DD-r2SCANH predicts that C8H12O4 [P-1] (under an applied pressure of 8 GPa) has a calculated energy gap of 6.6 eV.
DFT (PBEsol) predicts that GaCu2Mn [F-43m] has a cell volume per atom of 12 Å^3/atom.
OFR2 predicts that NbHfF6 [I4/mmm] has an average DOS within approximately ±0.4 eV of the Fermi level of 0.873 states/eV per atom.
HSE06 hybrid DFT gives In3Ir4Fe [P4/mmm] a magnetic moment of 0.6 Bohr magnetons per atom.
MS1 gives GaVF3 [Pm-3m] (+2% (001) biaxial strain) a magnetic moment of 0.0 Bohr magnetons per atom.
HSE06+D3(BJ) gives C28H16N2 [C2/c] (under an applied pressure of 6 GPa) a calculated direct gap Eg,dir of 2.034 eV.
SevenNet-l3i5 (machine-learned potential) predicts that NiCo3Fe3 [I4mm] (remark: doubtful: it relaxed to a cell whose proportions differ from the given one's by over 8%) has a C44 of 193.4 GPa, a Poisson's ratio (Voigt–Reuss–Hill average) of 0.340, a speed of sound (longitudinal, polycrystalline) of 7.520 km/s, a vt (polycrystal) of 3.700 km/s and a Debye temperature from elastic wave velocities of 549.2 K.
vdW-DF3-opt1 gives Hg3Pb3S2Te4 [P3m1] a cell volume per atom of 36 Å^3/atom.
r2SCAN meta-GGA predicts that Au2Sr2PAs [P-6m2] (uniaxial [11-20] strain of +2.4%) has a cell volume per atom of 24 Å^3/atom.
Stillinger-Weber (force field) gives Zn3Cd3Se5Te [P3m1] (remark: without LO-TO splitting) a maximum zone-center phonon frequency (no LO-TO splitting) of 316 cm^-1.
rev-vdW-DF2 predicts that Sn3VS3Se5 [Pm] has a ΔHf of -0.5 eV per atom.
r2SCAN meta-GGA predicts that Zr2Al4C5 [R-3m] (uniaxial [1-100] strain of +0.5%) has an average strain perpendicular to the loading direction of -0.105 %.
r2SCAN meta-GGA predicts that Ni5Pd [P-62m] (remark: doubtful: it includes the strain energy of another functional's geometry) has a ΔHf of 0.1 eV per atom.
BEEF-vdW predicts that In5BP4Sb2 [Pm] has a cell volume per atom of 27 Å^3/atom.
SOGGA11 gives tetragonal CaTiO3 [I4/mcm] (-0.75% uniaxial strain along [110]) a cell volume per atom of 12 Å^3/atom. As measured, unstrained CaTiO3 (I4/mcm) has a volume of 11.76 Å³/atom (298 K, diffraction).
HSE06 hybrid DFT gives GaB2NP2 [P3m1] (lattice parameters set to GaB2NAs2 values) a C33 of 302.4 GPa, a C44 of 104.9 GPa, a Poisson's ratio (Voigt–Reuss–Hill average) of 0.094, a speed of sound (longitudinal, polycrystalline) of 8.715 km/s, a vt (polycrystal) of 5.834 km/s and a Debye temperature from elastic wave velocities of 806.6 K.
GLLB-SC gives GeSb4S7 [P-3m1] (+0.75% (0001) biaxial strain) a calculated energy gap of 0.9 eV.
DFT (PBEsol) predicts that Nb3C4 [Immm] has a cell volume per atom of 10 Å^3/atom.
r2SCAN meta-GGA predicts that Nb4Ta3 [R3m] has a ΔHf of 0.0 eV per atom.
r2SCANh predicts that PtTl2F6 [P-3m1] (-1.5% uniaxial strain along [1-100]) has a calculated direct gap Eg,dir of 3.584 eV and an optical transition energy (median) of 8.195 eV.
QSGW gives Zn2Sb2O7 [C2/m] a calculated direct gap Eg,dir of 5.287 eV.
CAM-B3LYP predicts that NiZnO2 [Pmmm] has a largest on-site spin moment of 1.669 Bohr magnetons.
DFT (PBEsol) predicts that NbScBa2O6 [Amm2] (-4.5% biaxial (010) strain at constant perpendicular cell length) (remark: doubtful) has a total (electronic + ionic) dielectric constant of 44. In experiments on unstrained NbScBa2O6 (phase not stated), the static permittivity is 35.7 (ceramic, microwave).
rVV10 gives Nb2PdTe6 [C2/m] (uniaxial [010] strain of -3%) a cell volume per atom of 28 Å^3/atom.